We ran PBEsol on the (11-20) surface of Ta2CN in P3m1 (6.5 Å film) and found that its surface energy γ is 1.79 J/m².
We ran MACE-MPA-0 (machine-learned potential) on TaNb2Ge6 (tantalum niobium germanide) in C222, #21 and found that its formation enthalpy is -0.32 eV atom⁻¹.
We ran PBE on a (1 0 0) slab of Pt2Ni3 intermetallic in C2/m, #12 (t_film = 3.7 Å) and found that its surface energy γ is 2.03 J/m².
We ran HSE06@PBE on a two-dimensional crystal of Cd2HgCl6 (cadmium mercury chloride) in C2/m, #12 (2L) and found that its valence band maximum below the vacuum level is 8.62 eV.
We ran PBE on HfRb2I5Cl in I4mm, #107 and found that its mass density is 4.251 g/cc, its average nearest-neighbor distance ⟨dNN⟩ is 3.039 Å, its cell length a is 8.392 Å, its lattice parameter c is 11.31 Å, its mean shortest distance from Cl to any other atom is 2.407 Å and its mean shortest distance from I to any other atom is 2.869 Å.
We ran r²SCAN+D3(BJ) on Si_{Ga} (site 2 of 2) in ε-gallium(II) selenide (1 in every 16 substituted) (remark: doubtful: the moment doesn't fit the electron count, so bands are partly filled on this k-mesh) and found that its calculated largest energy gap near the Fermi level is 1.006 eV and its calculated electronic gap between occupied and empty levels is 0.000 eV. As measured, undoped GaSe (P-6m2) has a band gap of 2.03 eV (300 K, quoted from Bube 1960).
When B2PSb in P3m1, #156 is calculated with PBE, the volume per atom is 15.0 Å³ per atom.
When a (10-10) slab of LiTlGe (lithium thallium germanide) in P63mc, #186 (t_film = 3.9 Å) is calculated with PBEsol, the average nearest-neighbor distance ⟨dNN⟩ is 2.793 Å, the z_max − z_min of the slab's atomic positions is 3.982 Å and the minimum nearest-neighbour distance is 2.718 Å.
We ran r²SCAN+rVV10 on VTaC2 in R-3m and found that its electronic density of states near the Fermi level (within about 0.4 eV) is 0.409 states/eV per atom.
We ran PBEsol on Hf3CoRu2B3 (hafnium cobalt ruthenium boride) in Amm2, #38 and found that its volume per atom is 12.3 Å³ per atom.
We ran PBEsol on the (001) surface of stishovite (SiO2) in P42/mnm (5.4 Å film) and found that its surface energy γ is 1.28 J/m². In the lab, SiO2 (amorphous) shows a mean surface energy of 0.26 J/m² (296 K, total surface energy, anhydrous, heat of solution).
We ran rev-vdW-DF2 on NbBiCl (niobium bismuth chloride) in P3m1, #156 and found that its formation enthalpy is -0.48 eV atom⁻¹.
When PtCdPb intermetallic in P4/nmm, #129 is calculated with PBE, the Hill-averaged shear modulus GH is 16.03 GPa, the E_VRH is 44.77 GPa, the elastic stiffness c11 is 98.41 GPa, the elastic stiffness c12 is 61.87 GPa, the elastic stiffness c13 is 56.79 GPa and the elastic stiffness c33 is 97.86 GPa.
When a two-dimensional crystal of cadmium(II) chloride in R-3m, #166 (2L) is calculated with LDA, the cleavage energy is 0.14 J/m².
We ran LDA on S_{P} in c-boron phosphide (1 in every 27 substituted) and found that its calculated largest energy gap near the Fermi level is 1.137 eV and its calculated electronic gap between occupied and empty levels is 0.000 eV. In the lab, undoped BP (F-43m) shows a band gap of 2.0 eV (300 K).
We ran r²SCAN+D3(BJ) on the ilmenite-type LN (10-11) surface in R-3, #148 (t_film = 8.7 Å) and found that its electron affinity (EA) is 3.52 eV. In the lab, LiNbO3 (R3c) shows an electron affinity of 1.5 eV.
When C_{B} in ScCo3B2 (scandium cobalt boride) in P6/mmm, #191 (16.7% C-doped) is calculated with AM05, the electronic density of states near the Fermi level (within about 0.4 eV) is 0.545 states/eV per atom.
When a (0 1 0) slab of FeNiB2 (iron nickel boride) in Pmc21, #26 (t_film = 11.7 Å) is calculated with PBEsol (remark: doubtful), the electronic density of states near the Fermi level (within about 0.2 eV) is 0.647 states/eV per atom.
We ran PBEsol on In substituting for Sn in SnGe6C in P3m1 (1 in 4) and found that its ΔE_sub is -0.07 eV.
We ran PBE+D3(BJ) on a sheet of 3R-MoS2 in R3m (3 layers) (remark: doubtful) and found that its electron affinity (EA) is 4.31 eV. When MoS2 (P63/mmc) is measured, the electron affinity is 4 eV.
When the (11-20) surface of Al2BAs3 in P3m1 (3.8 Å film) is calculated with PBEsol, the average nearest-neighbor distance ⟨dNN⟩ is 2.194 Å, the z_max − z_min of the slab's atomic positions is 2.639 Å and the minimum nearest-neighbour distance is 1.973 Å.
We ran r²SCAN+D4 on BiSb3Se2Te4 in Cm, #8 and found that its calculated minimum direct band gap is 0.220 eV.
When a (1 0 0) slab of IrNiSi2 (iridium nickel silicide) in Pmn21, #31 (t_film = 5.2 Å) is calculated with r2SCAN, the E_vac − EF is 4.88 eV.
We ran r2SCAN on V_{La}^× in La4Sb3 (lanthanum antimonide) in I-43d, #220 (28-atom cell, La-rich growth conditions) (remark: doubtful: it includes the strain energy of another functional's geometry) and found that its defect formation enthalpy ΔHf is 1.70 eV.
We ran vdW-DF on a (10-10) slab of hexagonal diamond (carbon) (H-passivated thin film, t = 13.1 Å) and found that its valence band maximum below the vacuum level is 3.36 eV.
When the aluminum (1 1 1) surface in Fm-3m, #225 (t_film = 9.3 Å) is calculated with LDA, the surface energy γ is 1.01 J/m². Experiment gives Al (Fm-3m) a mean surface energy of 1.08 J/m² (solid at melting point).
When In_{P}^× (site 1 of 4) in InGa5P6 (indium gallium phosphide) in Cm, #8 (36-atom supercell) is calculated with r2SCAN (remark: doubtful), the M_tot per cell is 0.299 μ_B and the largest local spin magnetic moment μ_spin is 0.020 μ_B.
We ran optB88-vdW on V_{As}^× in CuAu-I Ga0.5Al0.5As (pure-element reservoirs, 64-atom supercell) (remark: doubtful: it includes the strain energy of another functional's geometry) and found that its defect formation enthalpy ΔHf is 3.00 eV.
We ran PBE on Li4BaNaSi2 (lithium barium sodium silicide) in Pmm2, #25 and found that its cell length a is 4.549 Å, its b is 6.403 Å and its lattice parameter c is 6.316 Å.
When a two-dimensional crystal of MoPI in P63mc, #186 (2L) is calculated with LDA (VWN), the electronic density of states near the Fermi level (within about 0.2 eV) is 0.483 states/eV per atom.
When Au_{Se}^× in RbAuSe (rubidium gold selenide) in Cmcm, #63 (24-atom supercell at +1.6% (100) epitaxial strain) is calculated with SCAN, the largest local spin magnetic moment μ_spin is 0.176 μ_B.
When the (100) surface of theta-Al2O3 in C2/m (11.5 Å film) is calculated with HSE06, the valence band maximum below the vacuum level is 8.20 eV.